Calculated properties

r2SCAN+rVV10 predicts that CaHfN2 (R-3m) has a volume of 12.9 Å³ per atom. r2SCAN+rVV10 gives B2 CoHf (Pm-3m) a volume of 15.7 Å³ per atom. Experiment gives it a volume of 15.84 Å³/atom (diffraction). DFT (r2SCAN) predicts that Bi2CdCs4 (R-3m) has a volume of 58.7 Å³ per atom. r2SCAN+U gives CsO2V (I-42d) a volume of 18.9 Å³ per atom. DFT (r2SCAN) gives Al3Li4NbO8 (P3m1) a volume of 8.5 Å³ per atom. r2SCAN+rVV10 gives Rh2IrTe3 (P63/mmc) a volume of 19.9 Å³ per atom. DFT (r2SCAN) gives Si8SrTh3 (P6/mmm) a volume of 20.9 Å³ per atom. DFT (r2SCAN) gives C2N5Nb2TaTi4 (R-3m) a volume of 10.2 Å³ per atom.